Computed values

Calculations on CuS (space group P63/mmc) with PBEsol (remark: without LO-TO splitting) yield a highest Γ-point phonon frequency of 274 1/cm. As measured, CuS (hexagonal covellite, P63/mmc) has a highest zone-centre phonon of 471 cm⁻¹ (film, Raman spectroscopy).
Calculations on rock salt LaS (space group Fm-3m) ((001) biaxial strain, ε = -1.6%) with PBEsol yield a ρλ figure of merit for basal-plane transport of 10.64 10⁻¹⁶ Ω m², a c-axis resistivity–mean free path product of 11.31 10⁻¹⁶ Ω m², an E_strained − E_unstrained of 10.05 meV atom⁻¹ and an average in-plane normal stress (+ tensile, − compressive) of -4.302 GPa.
With PBE, we obtain for rock salt CsF a bulk modulus B of 21 GPa. In the lab, it shows a bulk modulus of 23.5 GPa (NaCl structure, 298 K, adiabatic).
With RPBE, we obtain for AgTiS2 (space group P-3m1) a V/N of 18.4 Å³ per atom.